DFT results

Calculations on RhPt₂Sn (P4/mmm, tetragonal) (-2.4% [110] uniaxial strain) with PET-OMat-S (machine-learned potential) yield a V/N of 16.1 Å³ per atom. With PBEsol, we obtain for Ca2La4CoNi3 (Cm) (+1% biaxial strain in the (001) plane) a V/N of 25.3 Å³ per atom. With LDA, we obtain for wurtzite BP (P63mc) (-2% biaxial strain in the (0001) plane) a V/N of 10.9 Å³ per atom. In the lab, unstrained BP (F-43m) shows a volume of 11.77 Å³/atom (diffraction). Calculations on TiMo₅Si₄ (P4/mmm, tetragonal) with BEEF-vdW yield a V/N of 14.6 Å³ per atom.